Simulation summary

DFT-r2SCAN predicts that TmFe3Si2 (Pmmn) has a bulk modulus K of 125 GPa.

DFT-r2SCAN gives orthorhombic BiAc2Te (Pmmn, no. 59) an equilibrium crystal shape (ECS) elongation of 1.01, an ECS flatness of 1.016, a ⟨γ⟩_Wulff of 0.47 J/m^2, an E_f of a 5 nm nanoparticle of -1.382 eV atom⁻¹ and a Wadell sphericity of the Wulff polyhedron of 0.81.

DFT-r2SCAN gives the (0001) surface of Er5Pt3 (P63/mcm) a work function of 2.98 eV.

DFT-r2SCAN gives a (311) slab of cubic PdNi16Mn15 (Fm-3m, no. 225) a surface energy γ of 2.30 J/m^2.

DFT-r2SCAN gives a (40-1) slab of monoclinic Zr4HfO (C2/c, no. 15) a surface energy γ of 2.01 J/m^2.

r²SCAN+U predicts that CrSO4·3H2O (Cc) has an E_form of -1.36 eV atom⁻¹.

r²SCAN+U predicts that orthorhombic Pt3CoO6 (Cmmm, no. 65) has a largest atomic magnetic moment of 2.66 μ_B, a volume magnetization μ0M of 0.00 T and a magnetic energy difference ΔE = E_other − EFM (lowest-energy other order) of -4 meV per magnetic atom.

DFT-r2SCAN predicts that tetragonal Ga2Cu2Sm (P4/nmm, no. 129) has an equilibrium crystal shape (ECS) elongation of 1, an ECS flatness of 1.01, a Wulff area fraction of the main facet family of 37 %, a ⟨γ⟩_Wulff of 1.35 J/m^2, an E_f of a 5 nm nanoparticle of -0.315 eV atom⁻¹ and a Wadell sphericity of the Wulff polyhedron of 0.96.

r²SCAN+rVV10 predicts that scheelite-type potassium pertechnetate has a magnetic moment of 0.00 μ_B/atom.

DFT-r2SCAN predicts that C36 ZrFe2 (P63/mmc) has a largest atomic magnetic moment of 2.60 μ_B, a volume magnetization μ0M of 0.94 T, an absolute value of the spin polarization at EF of 10 % and a magnetic energy difference ΔE = E_other − EFM (lowest-energy other order) of 67 meV per magnetic atom. In the lab, ZrFe2 (Fd-3m) shows an ordered moment of 2.11 μB (single crystal, for Fe, 4.2 K, polarized and unpolarized neutron diffraction) and a net moment of 1.05 μB/atom (at 4.2 K).

DFT-HSE06 predicts that KGe3AsP2 (Pmc21) has a calculated band gap Eg of 1.62 eV.

DFT-r2SCAN predicts that B8 barium oxide has a bulk modulus K of 75 GPa. In experiments on BaO (halite, Fm-3m), the bulk modulus is 66.2 GPa (298 K, isothermal, K' fixed at 5.7).

DFT-r2SCAN gives tetragonal NbThGe (I4/mmm, no. 139) an E_form of -0.60 eV atom⁻¹.

DFT-r2SCAN predicts that a (100) slab of tetragonal CdHg7Tl24Br40 (I-4m2, no. 119) (remark: perhaps lowered by a distortion) has a surface energy γ of 0.13 J/m^2.

r²SCAN+rVV10 predicts that monoclinic SnZnCu2Te3S (Cm, no. 8) has a bulk modulus K of 60 GPa.

DFT-r2SCAN gives PmTiSbO6 (P312) a volume of 13.1 Å^3/atom.

DFT-r2SCAN predicts that a neutral vacancy on the N sublattice in cubic GaY3N (Pm-3m, no. 221) has a vacancy-induced Δμ_tot of 0.00 μ_B.

DFT-r2SCAN gives tetragonal PbPd2Ho2 (P4/mbm, no. 127) (remark: 4f moments left out) a magnetic moment of 0.00 μ_B/atom.

DFT-r2SCAN predicts that rock-salt PbSe (Fm-3m) has a magnetic moment of 0.00 μ_B/atom.

DFT-r2SCAN gives orthorhombic nickel manganite (Imma, no. 74) a volume of 10.4 Å^3/atom. As measured, NiMn2O4 (Fd-3m) has a volume of 10.77 Å³/atom (diffraction).

DFT-r2SCAN predicts that Hf4AlSi (I422) has a shear elastic modulus of 87 GPa and an elastic modulus of 215 GPa.

DFT-HSE06 predicts that cubic Zn3MgTe4 (P-43m, no. 215) has a calculated direct gap Eg^dir of 2.37 eV and a calculated band gap including spin-orbit coupling of 2.06 eV. In the lab, Zn3MgTe4 (alloy, F-43m) shows a band gap of 2.4 eV (UV-vis-NIR transmittance).

evGW0 gives orthorhombic AlBaH5 (Pna2_1, no. 33) a calculated band gap Eg of 5.00 eV.

band alignment in G0W0 (on r²SCAN's bands) predicts that a (010) slab of monoclinic Cd3O2S (Cc, no. 9) has an E_vac − E_VBM at the G0W0 level of 7.02 eV and an electron affinity χ of the lowest-energy surface from G_0W_0 of 5.90 eV.

DFT-HSE06 predicts that cubic ZnCd3Se4 (P-43m, no. 215) has a calculated band gap Eg of 1.70 eV.

DFT-HSE06 predicts that orthorhombic HgLu24Sr11O48 (Imm2, no. 44) has a calculated band gap including spin-orbit coupling of 3.75 eV.

r²SCAN+rVV10 gives the (100) surface of Pt5B2 (C2/c) a work function of 5.53 eV.

r²SCAN+rVV10 predicts that tetragonal Ca2YW2O12As (I4_1/a, no. 88) has an equilibrium crystal shape (ECS) elongation of 1, an ECS flatness of 1.47, a Wulff area fraction of the main facet family of 36 %, a ⟨γ⟩_Wulff of 0.96 J/m^2, an E_f of a 5 nm nanoparticle of -2.746 eV atom⁻¹ and a Wadell sphericity of the Wulff polyhedron of 0.912.

r²SCAN+rVV10 gives a neutral vacancy on the Ag sublattice in rhombohedral HfAg6F12 (R-3, no. 148) (Ag-rich growth conditions) a formation enthalpy of 1.14 eV.

DFT-PBEsol gives a (012) slab of orthorhombic Ga8Ag3Y3 (Immm, no. 71) a work function of 3.95 eV.

r²SCAN+U gives a (001) slab of tetragonal NiRb2O2 (I4/mmm, no. 139) a surface energy γ of 0.22 J/m^2.

DFT-r2SCAN predicts that cubic InCo7N2 (Fm-3m, no. 225) has a calculated band gap Eg of 0.00 eV.